DFT results

- Ba₂CuZnGa₂ (space group P-6m2, No. 187): optB88-vdW cell volume per atom 28 Å³ per atom
- AlGa₃N₂P₂ (space group P3m1, No. 156): r²SCAN cell volume per atom 16 Å³ per atom
- InGa₂B₂As₅ (space group R3m, No. 160): r²SCAN+SOC cell volume per atom 20 Å³ per atom
- BaCaZn₂Sn₂ (space group P-3m1, No. 164): AM05 (remark: doubtful: it relaxed to a cell whose proportions differ from the given one's by over 8%) cell volume per atom 26 Å³ per atom
- ZnWO₄ (space group P2/c, No. 13): HSE06 cell volume per atom 11 Å³ per atom; vs expt.: volume 11.03 Å³/atom (diffraction)
- Cu2O (space group Pn-3m): PBEsol cell volume per atom 13 Å³ per atom; vs expt.: volume 12.97 Å³/atom (diffraction)
- LiRuAs (space group P-62m, No. 189): LDA cell volume per atom 14 Å³ per atom
- LuAs₂P (space group Pm, No. 6): PET-OMat-S (machine-learned potential) cell volume per atom 20 Å³ per atom
- TiPtSi (space group Pnma, No. 62): LDA cell volume per atom 14 Å³ per atom
- FrInO2 (space group I-42d): r²SCAN cell volume per atom 22 Å³ per atom
- BaNa2Mg (space group Fm-3m): PET-OMat-S (machine-learned potential) cell volume per atom 38 Å³ per atom
- Cd₄SnSe₅ (space group I4/mmm, No. 139), uniaxial strain ε = +2% along [110]: PET-MAD-S 1.6 (machine-learned potential) cell volume per atom 24 Å³ per atom
- MgGa2 (space group C2/c): r²SCAN cell volume per atom 18 Å³ per atom; vs expt.: MgGa2 (P63/mmc): volume 19.01 Å³/atom (diffraction)
- Y4InAl (space group P-6m2): PET-OMat-S (machine-learned potential) cell volume per atom 27 Å³ per atom
- Ti₃AlC (space group Pm-3m, No. 221), uniaxial strain ε = +1.5% along [110]: PBEsol cell volume per atom 14 Å³ per atom
- Ir₅ZnAl₄ (space group P4/mmm, No. 123): BEEF-vdW cell volume per atom 14 Å³ per atom
- K₂V₂Br₅Cl (space group Amm2, No. 38): HSE06 (remark: not the ground state) cell volume per atom 30 Å³ per atom
- cubic ThO₂, at p = 6 GPa: r²SCAN cell volume per atom 14 Å³ per atom; vs expt.: ThO2 (Fm-3m) at ambient pressure: volume 14.63 Å³/atom (diffraction)
- Cs4Ag2TaNbSe8 (space group F222): HSE06 cell volume per atom 37 Å³ per atom
- RbCuC₂ (space group P4₂/mmc, No. 131): MS1 cell volume per atom 26 Å³ per atom; vs expt.: volume 25.13 Å³/atom (diffraction)
- ordered Sn₀.₅Ge₀.₅ (space group P3m1, No. 156): r²SCAN cell volume per atom 29 Å³ per atom
- cubic TiS₂ (space group Fd-3m, No. 227): PBEsol cell volume per atom 19 Å³ per atom; vs expt.: TiS2 (C2/m): volume 39.12 Å³/atom (diffraction)
- CsCl-type PdLi (space group Pm-3m): HSE06 cell volume per atom 13 Å³ per atom; vs expt.: volume 13.19 Å³/atom (diffraction)
- Rb₂KInI₄ (space group P2/m, No. 10): PBEsol cell volume per atom 45 Å³ per atom
- HfOSe (space group P4/nmm, No. 129): r²SCAN cell volume per atom 15 Å³ per atom
- ScAlF₆ (space group Fm-3m, No. 225): r²SCAN+D3(BJ) cell volume per atom 14 Å³ per atom
- hexagonal ZrO (space group P-62m, No. 189): PET-OMat-S (machine-learned potential) cell volume per atom 13 Å³ per atom; vs expt.: ZrO (Fm-3m): volume 12.33 Å³/atom (diffraction)
- Ta₂RhPd (space group P4/mmm, No. 123): LDA cell volume per atom 15 Å³ per atom
- Ni₆BiSb (space group Cmmm, No. 65): r²SCAN cell volume per atom 13 Å³ per atom
- Si₂CGe (space group Pmm2, No. 25): r²SCAN cell volume per atom 16 Å³ per atom
- SbTe₂ (space group C2/m, No. 12): HSE12s cell volume per atom 32 Å³ per atom
- LiScSTe (space group P3m1): r²SCAN cell volume per atom 24 Å³ per atom